Calculated properties

V2Br5Cl (Cm) by r2SCANh => r²SCANh bandgap Eg 1.67 eV, difference between the direct and fundamental band gaps (r2SCANh) 0.00 eV
BaCoTeO6 (P312) by r2SCANh => r²SCANh bandgap Eg 2.36 eV, difference between the direct and fundamental band gaps (r2SCANh) 0.00 eV
LiNiFe₄O₈ (#12) by r2SCANh => r²SCANh bandgap Eg 1.19 eV, difference between the direct and fundamental band gaps (r2SCANh) 0.05 eV
tetragonal spinel CoV₂O₄ by r2SCANh => r²SCANh bandgap Eg 1.85 eV, difference between the direct and fundamental band gaps (r2SCANh) 0.05 eV
Be₂MnO₃ (#9) by r2SCANh => r²SCANh bandgap Eg 4.26 eV, difference between the direct and fundamental band gaps (r2SCANh) 0.20 eV
K2TcI6 (Fm-3m) by r2SCANh => r²SCANh bandgap Eg 1.65 eV, difference between the direct and fundamental band gaps (r2SCANh) 0.00 eV
Pb₅CuF₁₂ (#12) by r2SCANh => r²SCANh bandgap Eg 3.71 eV, difference between the direct and fundamental band gaps (r2SCANh) 0.06 eV
Mn₄Ta₂O₉ (#165) by r2SCANh => r²SCANh bandgap Eg 3.69 eV, difference between the direct and fundamental band gaps (r2SCANh) 0.00 eV; vs expt.: band gap 3.5 eV (powder, UV-vis diffuse reflectance)
Li₂MnCrO₄ (#12) by r2SCANh => r²SCANh bandgap Eg 2.06 eV, difference between the direct and fundamental band gaps (r2SCANh) 0.02 eV
iron(III) tantalate (FeTaO₄) (#109) by r2SCANh => r²SCANh bandgap Eg 3.02 eV
KCoIO₆ (#149) by r2SCANh => r²SCANh bandgap Eg 2.26 eV, difference between the direct and fundamental band gaps (r2SCANh) 0.00 eV
FeNF₃ (#109) by r2SCANh => r²SCANh bandgap Eg 3.95 eV